DFT results

Crystal	Space group	System	Functional	Volume [Å3/atom]	measured
C4Te6	P21/c	at 4 GPa	SCAN+rVV10	22.7	-
C2CuN2Se2	C2/m	at 0.5 GPa	LDA	16.2	-
Zr5Ga2C3	R-3m	-	LDA	15.5	-
Mg5TeSe4	Immm	-	PBEsol	21.3	-
Ni7PtSn8	P-3m1	-0.75% [1-100] uniaxial strain	PBEsol	17.2	-
Zr10CrW	P-1	biaxially strained by +0.8% in the (001) plane	r2SCAN	21.7	-
ordered Al2S2Te0.5Se0.5	Cm	-	rev-vdW-DF2	22.4	-
Ba4PbSeI2	P2/m	biaxially strained by -1.5% in the (001) plane	PBEsol	40.8	-
ordered CdSe0.125S0.375Te0.5	C2	-	r2SCAN	30.4	-
Sr2Au10AlGa	P-4m2	-	PET-OMat-S (machine-learned potential)	20.3	-
Pd	Im-3m	-	GFN1-xTB (tight binding)	15.8	Pd (Fm-3m): volume 14.71 Å³/atom (diffraction)
ordered Cd0.5Hg0.5S0.5Se0.5	P3m1	-	PBEsol	26.8	-